First-principles data

ZrSSe, sheet, biaxial in-plane strain ε = +1.6% / DFT-PBEsol / calculated bandgap energy 0.77 eV
Sb4Se3Te3 in P-1, triclinic, +2% biaxial strain in (001), no Poisson relaxation / PBE+D3(BJ) (remark: doubtful: it relaxed to a cell whose proportions differ from the given one's by over 8%) / calculated bandgap energy 0.00 eV [experimental value: unstrained Sb2Se1.5Te1.5 (alloy): optical gap 0.09 eV (optical properties)]
cubic SrSnO3 in Pm-3m / B3LYP / calculated bandgap energy 3.39 eV [experimental value: SrSnO3 (Pnma): band gap 4.16 eV]
HfRe2 in P63/mmc / DFT (r2SCAN) / calculated bandgap energy 0.00 eV [experimental value: band gap 0 eV (a metal, no gap)]
MgCdPb2O4 in Pm, monoclinic, sheared by +5.4% between the [001] and [010] axes / HSE06@PBE / calculated bandgap energy 2.95 eV
HgZnSe2 in P3m1, trigonal, under uniaxial strain of -2.4% in the [1-100] direction / DFT-PBEsol / calculated bandgap energy 0.00 eV
HfO2 in P3121, trigonal / DFT (r2SCAN) / calculated bandgap energy 4.97 eV [experimental value: HfO2 (monoclinic, P21/c): band gap 5.8 eV]
HfGeNb2O8 in Pmm2, orthorhombic / DFT (r2SCAN) / calculated bandgap energy 0.00 eV
Ti2Pt2AlP in R3m, rhombohedral / GW (G0W0 from PBE) / calculated bandgap energy 0.91 eV
Sr2HfNbO6 in P4/mmm, tetragonal / DFT (r2SCAN) / calculated bandgap energy 0.00 eV
InGaN2 in P3m1 / GW (G0W0 from PBE) / calculated bandgap energy 0.76 eV [experimental value: In0.5Ga0.5N (alloy, wurtzite, P63mc): band gap 1.75 eV (film, 295 K, optical absorption)]
Sc3LaN in Pm-3m, cubic / WC / calculated bandgap energy 0.00 eV
KLaSn2O6 in P4/mmm, tetragonal / HSE06@PBE / calculated bandgap energy 3.14 eV
MgZnSc4O8 in F-43m / PBE0 / calculated bandgap energy 6.11 eV
GeSi2 in Imm2, orthorhombic, at a pressure of 2 GPa / DFT (r2SCAN) / calculated bandgap energy 0.72 eV
MgZnSe2 in P3m1, trigonal, under uniaxial strain of +1% in the [1-100] direction / HSE06+SOC / calculated bandgap energy 2.46 eV
cubic SrTiO3 in Pm-3m, +0.8% uniaxial strain along [110] / DFT-PBE / calculated bandgap energy 1.81 eV [experimental value: unstrained SrTiO3 (Pm-3m): band gap 3.2 eV (298 K)]
CsAgO in I4/mmm, tetragonal, (001) biaxial strain, ε = +2% / hybrid DFT (HSE06) / calculated bandgap energy 2.62 eV
WMoTe4, sheet / DFT (LDA) / calculated bandgap energy 1.21 eV
β-Zn2V2O7 in C2/m, at 12 GPa / hybrid DFT (HSE06) / calculated bandgap energy 3.28 eV
half-Heusler LiZnN / GW (G0W0 from PBE) / calculated bandgap energy 1.43 eV [experimental value: band gap 1.91 eV (at an unstated temperature)]
TiSiO4 in Cmmm, orthorhombic / r2SCAN0 / calculated bandgap energy 3.75 eV
spinel CuRh2Se4, (001) biaxial strain, ε = +0.8% / DFT-PBEsol / calculated bandgap energy 0.00 eV [experimental value: unstrained CuRh2Se4 (spinel, Fd-3m): band gap 0 eV (a metal, no gap)]
SnGeSSe3, sheet / revPBE / calculated bandgap energy 0.39 eV